Computed values

At the r2SCAN+D3(BJ) level, zinc-blende indium antimonide (F-43m, No. 216) shows a V/N of 34.7 Å3/atom. Measurements on InSb (F-43m) find a volume of 34.12 Å³/atom (diffraction).